Simulation summary

Within DFT (PBEsol), Hf$_{3}$NaN$_{4}$ [R$\bar{3}$m, no. 166] is found to have an electrical resistivity of a square nanowire 8 nm wide at room temperature of 92.7 μΩ·cm. PtAcH$_{2}$ [P$\bar{6}$m2, no. 187] was studied in DFT (r2SCAN), where its heat of formation equals -0.58 eV atom⁻¹. Tl$_{2}$I$_{2}$O$_{3}$ [C2/m, no. 12] was studied in r2SCAN+rVV10, where its cell volume per atom equals 23.7 Å³/atom. Within DFT (r2SCAN), cooperite (PtS) is found to have a cell volume per atom of 18.7 Å³/atom. Experimentally, it has a volume of 18.36 Å³/atom (diffraction). Within DFT (r2SCAN), InCdMgLi [R$\bar{3}$m, no. 166] is found to have a heat of formation of -0.15 eV atom⁻¹. Within DFT (r2SCAN), ordered Rb$_{0.25}$Li$_{0.75}$Br [I$\bar{4}$2m, no. 121] is found to have a D$_{calc}$ of 3.12 g/cm³ and a crystal binding energy relative to isolated atoms of 3.11 eV atom⁻¹. Within DFT (r2SCAN), Rh$_{2}$SrLi$_{6}$ [P6/mmm, no. 191] is found to have a cell volume per atom of 17.6 Å³/atom. Within DFT (r2SCAN), Na$_{2}$S [P$\bar{6}$2m, no. 189] is found to have a cell volume per atom of 20.9 Å³/atom. In the lab, Na2S (Fm-3m) shows a volume of 23.39 Å³/atom (diffraction). Within DD-r2SCANH with spin-orbit coupling, YLiS$_{2}$ [I4$_{1}$/amd, no. 141] is found to have a lowest direct band-to-band transition energy minus band gap in DD-r2SCANH of 0.00 eV. Within DFT (r2SCAN), Ce$_{2}$N$_{2}$S [P$\bar{3}$m1, no. 164] is found to have a computed minimum direct band gap of 1.27 eV. AgCs$_{2}$SbI$_{6}$ [Fm$\bar{3}$m, no. 225] was studied in r2SCAN+rVV10, where its cell volume per atom equals 42.2 Å³/atom. Within HSE06+D3, RbBaAs [P63/mmc] is found to have a heat of formation of -0.99 eV atom⁻¹. KSm(CO3)2 [R-3] was studied in hybrid DFT (HSE06) (remark: 4f levels left out), where its computed minimum direct band gap equals 6.34 eV. SnCu$_{5}$Y [Pnma, no. 62] was studied in DFT (r2SCAN), where its cell volume per atom equals 15.2 Å³/atom. Al$_{2}$AgLi [P4/mmm, no. 123] was studied in a learned potential, which relaxed it where DFT didn't, where its MLIP-optimized volume equals 15.78 Å³/atom, its E$_{form}$ (relaxed and evaluated with an ML potential) equals -0.106 eV atom⁻¹ and its energy above the hull after geometry optimization with a machine-learning force field alone equals 49 meV atom⁻¹. AlSbO$_{4}$ [I4$_{1}$md, no. 109] was studied in DFT (r2SCAN), where its electronic dielectric constant equals 3.67, its frequency of the softest optical mode at the Brillouin-zone center equals 159 cm⁻¹, its highest Γ-point phonon frequency including LO–TO splitting equals 831 cm⁻¹ and its mean polar phonon frequency equals 354 cm⁻¹. delafossite AlAgO$_{2}$ [R$\bar{3}$m, no. 166] (gap: HSE06, wavelength: 532, thickness: 500) was studied in an independent-particle absorption spectrum (r2SCAN, shifted to HSE06's gap), where its computed blueshift of the optical absorption onset from the electronic band gap equals 1.35 eV, its spread of the absorption onset energy E$_{onset}$ between polarisations equals 0.22 eV, its α at λ = 532 nm equals 0.00 per μm, its theoretical maximum solar cell efficiency for a film 500 nm thick equals 0.0 %, its 532 nm refractive index equals 2.34 and its birefringence at a wavelength of 532 nm equals 0.130. Ga$_{2}$TeSe$_{2}$ [Cc, no. 9] was studied in r2SCAN+rVV10, where its heat of formation equals -0.57 eV atom⁻¹. Within DFT (r2SCAN), rock-salt PbSe is found to have an electronic dielectric constant of 17.58. Experiment gives PbSe (Fm-3m) an electronic permittivity of 23 (rocksalt, 300 K). Sn$_{2}$InBr$_{5}$ [I4/mcm, no. 140] was studied in DFT (r2SCAN), where its r2SCAN electronic dielectric constant equals 6.28. Ag$_{2}$CsPS$_{4}$ [C2, no. 5] was studied in r2SCAN+rVV10, where its computed minimum direct band gap equals 2.15 eV. Pb$_{2}$Sr [Imma, no. 74] was studied in DFT (r2SCAN), where its heat of formation equals -0.49 eV atom⁻¹. Within r2SCAN+rVV10, As$_{2}$S$_{3}$ [Pna2$_{1}$, no. 33] is found to have a heat of formation of -0.16 eV atom⁻¹. In experiments on As2S3 (orpiment, P21/c), the formation enthalpy is -22.156 kcal/mol (298 K). NiTe [R$\bar{3}$m, no. 166] was studied in r2SCAN+rVV10, where its net spin moment equals 0.00 Bohr magnetons per atom. AlFe$_{2}$Si [Fm$\bar{3}$m, no. 225] was studied in r2SCAN, from the optical spectrum, where its conduction-electron plasma energy equals 5.32 eV. P$_{3}$N$_{5}$ [Imm2, no. 44] was studied in hybrid DFT (HSE06), where its computed minimum direct band gap equals 2.91 eV, its D$_{calc}$ equals 3.11 g/cm³ and its energy above the lowest-energy combination of other phases equals 278 meV atom⁻¹. In the lab, it shows a density of 3.65 g/cm³ (γ). Within DFT (r2SCAN), LaPO$_{4}$ [I4$_{1}$/a, no. 88] is found to have a K$_{0}$ of 148 GPa. As measured, LaPO4 (P21/c) has a bulk modulus of 117 GPa (polycrystal). Within r2SCAN+rVV10, Rb2LuInF6 [R3] is found to have a D$_{calc}$ of 4.90 g/cm³, an energy above the lowest-energy combination of other phases of 89 meV atom⁻¹ and a crystal binding energy relative to isolated atoms of 4.73 eV atom⁻¹. Within DFT (r2SCAN), Ba3AgCuO5 [C2/c] is found to have a heat of formation of -1.97 eV atom⁻¹. BaAgCu3Se3 [Cmcm] was studied in TASK, where its computed difference between the minimum direct gap and the fundamental gap with the TASK functional equals 0.67 eV. LiBaCl3 [Imma] was studied in PBE0, where its heat of formation equals -2.42 eV atom⁻¹. Y2WSiO8 [I-4] was studied in hybrid DFT (HSE06), where its computed minimum direct band gap equals 4.68 eV and its D$_{calc}$ equals 6.19 g/cm³.